Simulation summary

At the HSE06 level, MnK$_2$I$_5$Br in I4mm, No. 107 (constrained to the Rb$_2$MnI$_5$Br lattice) shows a calculated energy band gap of 0.0 eV. According to HSE06, Ge3Si6C in R3m has a calculated energy band gap of 0.0 eV. According to HSE12s, Cu$_4$CdCaO$_6$ in Pmm2, No. 25 (-1.5% biaxial strain parallel to (100)) has a calculated energy band gap of 0.0 eV. At the HSE06+D3(BJ) level, 1T-SnSe2 in P-3m1 shows a calculated energy band gap of 1.2 eV. In the lab, it shows a band gap of 1.0 eV (1T layered hexagonal (trigonal), optical absorption). At the HSE06 level, cubic Ca$_2$Ge (+0.75% biaxial strain parallel to (001)) shows a calculated energy band gap of 1.0 eV. According to DSH, Zr2Ni2AlSb in I-42d has a calculated energy band gap of 0.3 eV. At the EV93 level, BiCd$_2$MgClI$_2$ in Pm, No. 6 shows a calculated energy band gap of 0.4 eV. At the LDA+U level, KBTiO$_4$ in I$\bar{4}$, No. 82 shows a calculated energy band gap of 4.3 eV. At the WC level, ScKSe$_2$ in R$\bar{3}$m, No. 166 shows a calculated energy band gap of 1.3 eV. At the PBEsol level, Al$_2$RhPd$_3$Ta$_2$ in I4mm, No. 107 shows a calculated energy band gap of 0.0 eV. According to HSE06+D3(BJ), Re2MoS5Te in Cm (remark: doubtful) has a calculated energy band gap of 0.3 eV. According to HISS, Tl$_2$Zn$_5$S$_8$ in I$\bar{4}$m2, No. 119 (constrained to the Zn$_5$In$_2$S$_8$ lattice) has a calculated energy band gap of 2.2 eV. According to RS-DDH, K$_2$CN$_2$ in C2/m, No. 12 has a calculated energy band gap of 6.0 eV. According to r2SCAN, Ta$_2$Ba$_2$O$_7$ in Imma, No. 74 ([001]–[010] shear strain: +1.2%) has a calculated energy band gap of 3.5 eV. At the PBEsol level, PtBaSO$_6$ in P312, No. 149 shows a calculated energy band gap of 2.2 eV. According to HSE06+D3, Y2SSe2 in R-3m has a calculated energy band gap of 2.5 eV. According to DD-RSH-CAM, AuKF$_4$ in I4/mcm, No. 140 has a calculated energy band gap of 9.1 eV. At the MS-B86bl level, BaSrLuAsO6 in F-43m shows a calculated energy band gap of 3.4 eV. At the MS-PBEl level, Ga$_2$In$_2$Sb$_3$As in P3m1, No. 156 (+3% biaxial strain parallel to (0001)) shows a calculated energy band gap of 0.0 eV. According to PBEsol, NiSr$_2$BaO$_4$ in C2/c, No. 15 has a calculated energy band gap of 0.6 eV. At the AM05 level, Ir$_5$Mo in Cmmm, No. 65 (under 8 GPa) shows a calculated energy band gap of 0.0 eV. According to HSE12s, Rb2NaCaF6 in Fm-3m (P = 6 GPa) has a calculated energy band gap of 0.0 eV. At the DD-PBE0 level, Mg3CdO4 in P-43m shows a calculated energy band gap of 4.5 eV. According to r2SCAN, 2H-InAs (remark: doubtful: the gap is so narrow that the bands may be crossed or inverted) has a calculated energy band gap of 0.1 eV. Experimentally, InAs (wurtzite, P63mc) has a band gap of 0.44 eV (nanostructure, 300 K, polarized photocurrent spectroscopy). At the GFN1-xTB (tight binding) level, Nb$_5$TaZr$_2$S$_{12}$ in P1, No. 1 shows a calculated energy band gap of 0.6 eV. According to GW (G0W0@r²SCAN), Cd$_5$MgS$_2$Te$_4$ in P3m1, No. 156 has a calculated energy band gap of 1.2 eV. At the HSE06 level, NiScGe in P$\bar{6}$2m, No. 189 shows a calculated energy band gap of 0.0 eV. According to HSE06, KLi2F3 in Immm (+1.6% biaxial strain in the (010) plane) has a calculated energy band gap of 9.2 eV. According to LDA, SnSiGe2 in C2/m has a calculated energy band gap of 0.0 eV. At the rev-vdW-DF2 level, In$_4$NAs$_2$Sb in I$\bar{4}$2m, No. 121 (under 0.5 GPa) shows a calculated energy band gap of 0.0 eV. At the HSE06 level, B4P2AsSb in P-4m2 shows a calculated energy band gap of 1.4 eV. At the DSH level, YFeB2O6 in R-3 (remark: not the ground state) shows a calculated energy band gap of 6.3 eV.